La2O2Cl (space group P-3m1) by r²SCAN+rVV10 → enthalpy of formation -3.33 eV per atom
PbZn2SnO6 (space group #146) by r²SCAN+rVV10 → net spin moment 0.00 Bohr magnetons per atom
Li3SbO4 (space group #139) by r²SCAN → average volume per atom 9.1 Å^3/atom; vs experiment: Li3SbO4 (P2/c): volume 9.49 Å³/atom (293 K, diffraction)
Tl3MnO4 (space group #173) by r²SCAN+U → average volume per atom 21.0 Å^3/atom
CoS (space group #216) by r²SCAN+rVV10 → computed min. direct gap 0.84 eV
Cs4Co3F12 (space group #166) by r²SCAN+U → crystal density 4.32 g/cm³
Na2MnOF4 (space group Immm) by r²SCAN+U → net spin moment 0.00 Bohr magnetons per atom
Na2Mn5Ge2O10 (space group #5) by r²SCAN+U → enthalpy of formation -1.95 eV per atom